First-principles data

C6H14Se5 in C2, 3 GPa by rev-vdW-DF2 => theoretical minimum direct energy gap 2.856 eV
MnSi in Pm-3m by r2SCAN => mean atomic volume 10.6 Å³ per atom [expt.: MnSi (P213): volume = 11.84 Å³/atom (diffraction)]
CdSiP2 chalcopyrite by LDA => theoretical E_gap 1.24 eV [expt.: band gap = 2.2 eV (chalcopyrite, 298 K)]
Sr3Ag4Si2 in C2/m by optB88-vdW => average DOS within approximately ±0.2 eV of the Fermi level 0.486 states/eV per atom
Ru3CuZn4 in Cmcm by PET-OMat-S (machine-learned potential) => Hill shear modulus 38.02 GPa, E_Hill 105.6 GPa, Hill-averaged Poisson ratio 0.389, longitudinal acoustic velocity (polycrystalline average) 4.676 km s⁻¹, polycrystalline shear wave velocity 1.995 km s⁻¹, θD from elastic constants 280.9 K
LaGaTeSe in Pm by r2SCAN => mean atomic volume 27.5 Å³ per atom
FePd2 in Pnma by PBEsol => ρ 10.81 g/cm³, ⟨dNN⟩ 2.625 Å, unit-cell parameter a 5.359 Å, b-axis lattice constant 3.847 Å, c-axis length 8.003 Å, mean distance d_avg of the 12 nearest atoms from the Fe site 2.686 Å
NbZrAl4 in F-43m by MGGAC => average DOS within approximately ±0.2 eV of the Fermi level 0.372 states/eV per atom
Hf2TiSiC4 in P3m1, ordered P3m1 structure with 40% unlike-atom pairs by HSE06 => total energy with respect to the P3m1 configuration with 20% unlike-atom pairs -44.36 meV per atom
Ti6RuCu in I4/mmm by LDA (remark: doubtful: the average over energy may be far from the value at the Fermi level itself, and can even change the other way) => average DOS within approximately ±0.2 eV of the Fermi level 1.015 states/eV per atom
VMo3Au2 in P1, in the unit cell of Nb3VAu2 by HSE06 => average DOS within approximately ±0.2 eV of the Fermi level 0.504 states/eV per atom
Hf2Co6C in Fm-3m by r2SCAN => theoretical E_gap 0.00 eV
Sc3CoAl in P6_3/mmc by PBEsol => E_f -0.27 eV per atom
Mg2ZrSnO6 in R3 by LDA (remark: doubtful: it includes the strain energy of another functional's geometry) => E_f -2.95 eV per atom
USSe in Pnma, +1% uniaxial strain along [100] by PBEsol => net spin moment 0.66 μB per atom [expt.: unstrained USSe (PbCl2 type, Pnma): saturation moment per atom = 0.333 μB]
Be3ZnTe3S in Ima2 by HSE12 => hole effective mass (harmonic mean over directions) 0.330 m0
LiO4Cl in P4_2/nmc by MACE-MPA-0 (machine-learned potential) (remark: without LO-TO splitting) => maximum zone-center phonon frequency (no LO-TO splitting) 1063 1/cm
K3TaSeTe3 in R3m, -1% strain applied along the [0001] axis by PBEsol => electron effective mass 0.96 m0
CrAlF6 in P4/mmm, ordered P4/mmm structure with 33% unlike-atom pairs by PBEsol => maximum site-projected spin moment 2.444 Bohr magnetons, relative energy E_rel (reference: Fm-3m ordering) 18.59 meV per atom
SrBi2O6 in P-31m, +3% [11-20] uniaxial strain, lateral dimensions fixed by r2SCAN => energy at which optical absorption first reaches 10 per micrometre 2.614 eV, R at 589 nm 17.28 %, real part of the complex refractive index at 589 nm 2.414, k (589 nm) 0.134, real part of the complex refractive index at 193 nm 2.070, k (193 nm) 0.748
AgLi2AcBi2 in P-3m1 by r2SCAN => mean atomic volume 25.7 Å³ per atom
Mn2CrSi in I4/mmm by SevenNet-l3i5 (machine-learned potential) (remark: doubtful: it relaxed to a cell whose proportions differ from the given one's by over 8%) => elastic stiffness coefficient c44 107.6 GPa, Hill-averaged Poisson ratio 0.368, longitudinal acoustic velocity (polycrystalline average) 7.191 km s⁻¹, polycrystalline shear wave velocity 3.288 km s⁻¹, θD from elastic constants 489.8 K
In2PbZnCl6 in R-3 by MS2 (remark: doubtful: it includes the strain energy of another functional's geometry) => E_f -0.97 eV per atom
CoIn4 in Im-3m by PBEsol+SOC => net spin moment 0.19 μB per atom
PtCu15 in P-6m2 by r2SCAN => average DOS within approximately ±0.4 eV of the Fermi level 0.340 states/eV per atom
Ge3SnSeTe3 in R3m by r²SCAN-L (remark: doubtful: it includes the strain energy of another functional's geometry) => E_f -0.15 eV per atom
Hf4Pd in I4/mmm by MACE-MPA-0 (machine-learned potential) => Hill shear modulus 43.06 GPa, E_Hill 115.6 GPa, Hill-averaged Poisson ratio 0.343, longitudinal acoustic velocity (polycrystalline average) 3.688 km s⁻¹, polycrystalline shear wave velocity 1.805 km s⁻¹, θD from elastic constants 220.1 K
Na5AuCl4 in C2/m by HSE06 => theoretical minimum direct energy gap 3.263 eV
NbV2Ge6 in C222, -1.5% biaxial strain in the (010) plane by PBEsol => mean atomic volume 14.5 Å³ per atom
Sc3Te4 in C2/m by SCAN (remark: doubtful: it includes the strain energy of another functional's geometry) => E_f -1.38 eV per atom
TiVSi in P4/nmm by PBEsol (remark: doubtful: the cell is unstable against strain in DFT) => elastic stiffness coefficient c11 188.3 GPa, elastic stiffness coefficient c12 215.2 GPa, elastic stiffness coefficient c13 91.77 GPa, elastic stiffness coefficient c33 368.6 GPa, elastic stiffness coefficient c44 98.14 GPa
SiC in P3m1, -2% strain applied along the [1-100] axis by mBJ => energy at which optical absorption first reaches 10 per micrometre 5.561 eV, R at 589 nm 18.59 %, real part of the complex refractive index at 589 nm 2.516, k (589 nm) 0.000, real part of the complex refractive index at 193 nm 3.756, k (193 nm) 0.710 [expt.: unstrained SiC (wurtzite, P63mc): refractive index = 2.648 (at 589.5 nm)]